GGA-PBEsol run on trigonal AlIn₂NP₂ (P3m1, trigonal), (112̄0) slab, 7.7 Å thick finished: mean distance to the nearest neighbour = 2.231 Å, distance between the film's outermost nuclei = 6.820 Å, shortest distance between two atoms = 2.077 Å
MACE-MPA-0 (machine-learned potential) run on trigonal Al₃In₃N₄P₂ (P3m1, trigonal) finished: elastic constant C44 = 43.99 GPa, Poisson's ratio (Hill average) = 0.315, Vickers hardness (empirical estimate) = 6.934 GPa
PBE+D3(BJ) run on monoclinic S₅Se₃Sn₄ (Pm, monoclinic), Nb on the Sn site (site 1 of 4), dopant: Nb, 12.5% finished: lattice constant a = 6.453 Å, lattice constant b = 3.740 Å, lattice constant c = 11.76 Å, mean distance from the doped site to its 6 nearest neighbours = 2.542 Å, change in volume per atom = -0.373 %
PBE+D3(BJ) run on PbFCl-type BaFI, (100) slab, 6.9 Å thick finished: electron affinity = 1.59 eV
HSE run on alpha-GeS, two-dimensional crystal, 2-layer-thick film finished: electron affinity = 3.16 eV [expt.: GeS (Pnma): electron affinity = 4.11 eV (photoemission ionisation energy minus band gap)]
HSE03 run on ZrOSe (P213) finished: calculated band gap = 2.72 eV
HSE run on HfSnSSe3 (P3m1), As substituting for S, 1 in 4 (remark: doubtful) finished: net spin moment of the cell = 0.995 μB
PBE+D3(BJ) run on HfTe2 (P-3m1), sheet, 4 layers finished: cleavage energy = 0.55 J/m²
GGA-PBE run on monoclinic CoPt₃Si₄ (Pm, monoclinic) finished: density of states within about 0.4 eV of the Fermi level = 0.268 states/eV per atom
GGA-PBE run on PdNiAu2 (P4/mmm), (110) surface, 4.1 Å film finished: mean distance to the nearest neighbour = 2.639 Å, distance between the film's outermost nuclei = 2.189 Å, shortest distance between two atoms = 2.585 Å
GGA-PBEsol run on monoclinic N₅Ti₂Zr₃ (C2/m, monoclinic), (100) slab, 3.5 Å thick finished: work function = 3.34 eV
GGA-PBEsol run on Cu2Al3, (0001) film, about 10 Å thick, with Sn for the outermost Al finished: work function = 4.23 eV